Simulation summary

TaGe (F-43m)
functional: r2SCAN
remark: without LO-TO splitting
highest-frequency Γ mode without LO–TO splitting: 246 cm^-1

HfS$_2$, sheet
functional: WC+SOC
m$_h$* (harmonic average over directions): 0.234 m0

BPS$_4$ (I222), biaxially strained by +2.4% in the (001) plane
functional: rev-vdW-DF2
atomic volume: 21.8 Å3/atom
measured: unstrained BPS4 (I222): volume = 22.15 Å³/atom (diffraction)

Ge$_2$BiSbS$_5$ (Cm), uniaxial strain ε = -1% along [001]
functional: r2SCAN
atomic volume: 24.8 Å3/atom

Ca$_6$BiSbN$_2$ (Fm$\bar{3}$m)
functional: PBEsol
computed direct band gap: 0.324 eV

SnSi$_2$ (I4/mmm), biaxially strained by -0.75% in the (110) plane
functional: AM05
density of states N(E) averaged over approximately E$_F$ ± 0.2 eV: 0.455 states/eV per atom
mean Fermi velocity ⟨v$_F$⟩: 12.73 10⁵ m/s

Ni$_2$AlFe (P4/mmm), uniaxial strain ε = +3% along [001]
functional: r2SCAN
computed energy gap: 0.00 eV

NiSnO$_2$Cl$_2$, sheet, uniaxial strain of -0.75% parallel to the shortest primitive vector
functional: HSEsol
magnetization M: 0.33 μB per atom

NaTlSb2Se4 (C2/m), -1% uniaxial strain along [001]
functional: PBEsol
distance from sodium to the furthest atom in its first coordination sphere: 3.045 Å
mean transverse strain ε$_{trans}$: 0.343 %

Ga4AlAs5 (Imm2)
functional: PBE+D3
computed direct band gap: 0.626 eV
measured: Al0.2Ga0.8As (alloy, F-43m): band gap = 1.76 eV (film, low temperature, -400 mV bias, photocurrent onset)

ScInGaAlO$_6$ (R3), biaxially strained by +1.5% in the (0001) plane
functional: PET-OMAD-S (machine-learned potential)
E(ε) − E(0): 5.904 meV/atom
average of the two in-plane principal stresses (tension taken as positive): 6.011 GPa

ordered Ta$_{0.5}$Nb$_{0.5}$P (C2/m)
functional: MACE-MPA-0 (machine-learned potential)
remark: without LO-TO splitting
highest-frequency Γ mode without LO–TO splitting: 422 cm^-1

Au2PdInSn4 (P2/m), +0.75% biaxial strain in the (001) plane
functional: WC
density of states N(E) averaged over approximately E$_F$ ± 0.2 eV: 0.430 states/eV per atom

Hf4CN2 (I4/mmm)
functional: r2SCAN+rVV10
density of states N(E) averaged over approximately E$_F$ ± 0.2 eV: 0.434 states/eV per atom

AuCuIn$_2$Sn$_4$ (P$\bar{3}$m1), (10$\bar{1}$0)-plane biaxial strain: -2.4%, cell clamped out of plane
functional: PBEsol
density of states N(E) averaged over approximately E$_F$ ± 0.2 eV: 0.355 states/eV per atom
E(ε) − E(0): 11.76 meV/atom
average of the two in-plane principal stresses (tension taken as positive): -3.294 GPa

chalcopyrite CuGaSe2 (I-42d), at 1 GPa
functional: r2SCAN
minimum optical phonon frequency ω$_{min}$ at the Γ point (imaginary modes negative): 64.46 cm^-1